- fluorite-type platinum dialuminide: GGA-PBEsol near-Fermi-level density of states (DOS, window half-width ≈ 0.2 eV) 0.392 states/eV per atom, mean Fermi speed 9.924 10⁵ m/s, direction-averaged Drude plasma frequency 7.999 eV, (ρλ)_avg over directions 8.154 10⁻¹⁶ Ω m²
- strontium zinc phosphide (SrZn2P2) (P-3m1, No. 164): GGA-PBEsol E_form -0.70 eV/atom
- Li-Au-Sn compound Li2AuSn (F-43m, No. 216), pressure: 4 GPa: GGA-PBEsol B0 86 GPa
- half-Heusler PdScSb (F-43m, No. 216), pressure: 6 GPa: optB88-vdW atomic volume 20.7 Å³ per atom
- ordered Mg0.5Zn0.5O (P3m1, No. 156), (0001)-plane biaxial strain: +1%: HSE06@PBE calculated bandgap 3.58 eV [measured: Mg0.5Zn0.5O (alloy, P63mc): band gap = 4.5 eV (film)]
- Cs2TiCl6 (Fm-3m), +1.6% biaxial strain in the (001) plane, other dimensions held: GGA-PBE energy difference ΔE with respect to the unstrained lattice 0.984 meV atom⁻¹, ⟨σ∥⟩ (tension positive) 0.283 GPa
- CaC2-type lanthanum dicarbide, (001)-plane biaxial strain: -1%: GGA-PBEsol resistivity–mean free path product in the basal plane 13.64 10⁻¹⁶ Ω m², (ρλ)_c 9.722 10⁻¹⁶ Ω m², energy difference ΔE with respect to the unstrained lattice 2.498 meV atom⁻¹, ⟨σ∥⟩ (tension positive) -2.478 GPa
- antifluorite Mg2Sn (Fm-3m), at 3 GPa: revPBE atomic volume 25.5 Å³ per atom [measured: Mg2Sn (Fm-3m) at ambient pressure: volume = 25.73 Å³/atom (diffraction)]
- NaCl-type sodium bromide: GGA-PBEsol VRH shear modulus G 12.31 GPa, modulus of elasticity (Hill average) 31.14 GPa, C11 47.28 GPa, C12 9.41 GPa, C44 9.17 GPa [measured: shear modulus = 11.6 GPa, Young's modulus = 29.26 GPa (NaCl structure, polycrystal, 298 K, Voigt-Reuss-Hill average of single-crystal constants, from single-crystal elastic constants), C11 = 38.7 GPa (rock-salt, single crystal, 293 K), C12 = 10.01 GPa (300 K), C44 = 9.98 GPa (cubic, single crystal, 300 K)]
- rock-salt SrS (Fm-3m): DFT-LDA calculated lowest direct bandgap 2.687 eV [measured: smallest direct gap = 4.83 eV (NaCl structure, 2 K, at X)]
- cubic boron arsenide (F-43m, No. 216), pressure: 3 GPa: GGA-PBE B0 144 GPa [measured: BAs (zinc blende, F-43m) at ambient pressure: bulk modulus = 148 GPa]
- NiAs-type PtSn (P63/mmc), at 4 GPa: DFT-LDA calculated bandgap 0.00 eV [measured: PtSn (B8_1, P63/mmc) at ambient pressure: band gap = 0 eV (a metal, no gap)]
- B2 RuHf (Pm-3m, No. 221): DFT-LDA B0 235 GPa
- α-tin: rSCAN calculated bandgap 0.00 eV [measured: band gap = 0.0 eV (α, 300 K)]
- lonsdaleite silicon, (0001)-plane biaxial strain: +1%: spline MEAM (force field) atomic volume 20.4 Å³ per atom [measured: unstrained Si (Fd-3m): volume = 20.02 Å³/atom (300 K, diffraction)]
- δ-titanium nitride, +3.6% [001] uniaxial strain: GFN1-xTB (tight binding) atomic volume 9.3 Å³ per atom [measured: unstrained TiN (Fm-3m): volume = 9.51 Å³/atom (diffraction)]
- rutile SnO2 (P42/mnm), -2.4% biaxial strain in the (001) plane, other dimensions held: PBE+rVV10L directionally averaged hole effective mass (harmonic mean) 1.335 m_0
- barium copper selenide (BaCu2Se2) (I4/mmm, No. 139): GGA-PBEsol atomic volume 20.6 Å³ per atom [measured: volume = 21.52 Å³/atom (diffraction)]
- Ru-Ir compound RuIr (P4/mmm, No. 123): GGA-PBE E_form -0.03 eV/atom
- CsCl-type SiRu (Pm-3m): GGA-PBEsol E_form -0.72 eV/atom [measured: SiRu (phase not stated): formation enthalpy = -84.098 kJ/mol]
- B11 AgTi (P4/nmm, No. 129), (001)-plane biaxial strain: +3%: r²SCAN (remark: doubtful) mean Fermi speed 3.242 10⁵ m/s, energy difference ΔE with respect to the unstrained lattice 13.78 meV atom⁻¹
- NbSiC2 (P3m1, No. 156): r²SCAN (remark: doubtful) resistivity ρ at 300 K 143.6 μΩ·cm
- wurtzite zinc oxide, +2% [0001] uniaxial strain: Tersoff (force field) atomic volume 11.9 Å³ per atom [measured: unstrained ZnO (P63mc): volume = 11.80 Å³/atom (diffraction)]
- fluorite cadmium fluoride, uniaxially strained by -3% along [001], zero transverse strain: PET-MAD-S 1.6 (machine-learned potential) energy difference ΔE with respect to the unstrained lattice 7.320 meV atom⁻¹, longitudinal stress in uniaxial tension (+) or compression (−) -6.185 GPa
- Ca-Pb compound CaPb (P4/mmm, No. 123): GGA-PBEsol near-Fermi-level density of states (DOS, window half-width ≈ 0.4 eV) 0.449 states/eV per atom, VRH shear modulus G 19.90 GPa, modulus of elasticity (Hill average) 50.83 GPa, maximum phonon frequency at Γ (simulation cell) 191.1 cm^-1, ν (Hill average) 0.277, polycrystalline longitudinal elastic wave velocity vl 3.005 km s⁻¹
- sodium (Na) (Im-3m, No. 229): GGA-PBEsol C44 6.27 GPa, ν (Hill average) 0.342 [measured: C44 = 4.2 GPa (cubic, single crystal, 298 K, adiabatic), Poisson's ratio = 0.34 (bcc, 298 K, annealed)]
- Sr2ZnN2 (I4/mmm), +1.5% biaxial strain in the (001) plane: TASK (remark: doubtful) directionally averaged hole effective mass (harmonic mean) 0.893 m_0
- yttrium gallium nitride (YGaN2) (P-4m2, No. 115): DFT-LDA CBM effective mass 0.22 m_0
- NaCl-type strontium oxide, (001) plane strained biaxially by -3%, remaining dimensions unchanged: PET-OMat-S (machine-learned potential) energy difference ΔE with respect to the unstrained lattice 22.96 meV atom⁻¹, ⟨σ∥⟩ (tension positive) -7.625 GPa
- CoAsS (P213): PET-OMAD-S (machine-learned potential) B0 146 GPa
- TiTaSi2 (P4/mmm): GGA-PBE near-Fermi-level density of states (DOS, window half-width ≈ 0.2 eV) 0.623 states/eV per atom
- cubic Laves phase Mo2Hf: PW91 atomic volume 18.1 Å³ per atom [measured: volume = 17.97 Å³/atom (diffraction)]